Simulation summary

Ba3 O4 [I4/mmm]
functional: DFT (r2SCAN)
net magnetic moment μ: 0.00 μB per atom

LiCa [Pm-3m], wavelength: 633, thickness: 10
functional: DFT (r2SCAN)
plasma energy (minimum over polarisation directions): 5.72 eV
energy E_pl of the lowest-lying plasmon: 4.85 eV
width of the transparency window above the lowest plasmon: 0.00 eV
width of the spectral range with hyperbolic behavior: 0.00 eV

Cs3LuF6 [Fm-3m]
functional: DFT (r2SCAN)
D_calc: 4.79 g cm⁻³
energy above the convex hull of competing phases: 37 meV/atom
cohesive energy of the solid: 4.69 eV atom⁻¹

Cs1 F3 O3 Ti2 [F-43m]
functional: HSE06, of the electrons alone, at long wavelengths
refractive index (RI): 1.744
optical birefringence: 0.000

Bi1 Cl1 Pt1 [P4/nmm]
functional: r2SCAN+rVV10
D_calc: 10.69 g cm⁻³
energy above the convex hull of competing phases: 82 meV/atom
cohesive energy of the solid: 3.91 eV atom⁻¹
Fermi-level density of states: 0.35 per eV per atom

RbAs2F7 [C2]
functional: DFT (r2SCAN)
D_calc: 3.69 g cm⁻³
energy above the convex hull of competing phases: -2 meV/atom
cohesive energy of the solid: 3.73 eV atom⁻¹

Al1 Ga1 O6 Te1 [P312]
functional: DFT (r2SCAN)
average volume per atom: 10.0 Å^3/atom

Ba1 Li2 P3 Pt3 [P-6m2]
functional: DFT (PBEsol)
formation energy: -0.80 eV atom⁻¹

double perovskite Ba2YBiO6
functional: hybrid DFT (HSE06)
average volume per atom: 15.8 Å^3/atom
experiment: volume 15.73 Å³/atom (diffraction)

Ba1 H6 Ir1 Li1 [P3m1]
functional: DFT (PBEsol)
formation energy: -0.55 eV atom⁻¹

sodium lanthanum sulfide [R-3m]
functional: DD-r2SCANH with spin-orbit coupling
computed VBM–CBM gap: 4.10 eV

cubic double perovskite lead scandium antimonate
functional: hybrid DFT (HSE06)
average volume per atom: 13.2 Å^3/atom